Computed values

Calculations on Fe3CoSi4 (P21) (double counting: fixed, bands: r2scan, kelvin: 600) with r2SCAN+DMFT at 600 K with a fixed double counting, paramagnetic, with an assumed rate for phonons (remark: with mostly assumed scattering) yield an electrical resistivity at 600 K from dynamical mean-field theory of 358 μΩ cm and a paramagnetic DMFT Seebeck coefficient at 600 K of -30 μV/K.

With DFT (r2SCAN), we obtain for MoRe3O8 (P2, #3) a ρ_calc of 10.34 g/cm^3, an E_compound − E_competing phases of 4 meV atom⁻¹, a cohesive energy per atom of 5.95 eV/atom and a N(EF) of 0.27 per eV per atom.

With DFT (r2SCAN), we obtain for ruthenium ditelluride (P-31m, #162) a formation energy per atom of -0.28 eV/atom. When RuTe2 (Pa-3) is measured, the formation enthalpy is -121.1 kJ/mol (powder, 298.15 K, Knudsen effusion mass spectrometry at 860-1030 K).

With HSE06, of the electrons alone, at long wavelengths, we obtain for barium pyrocarbonate (Pna21, #33) a Δn of 0.156 and a refractive index n of 1.544.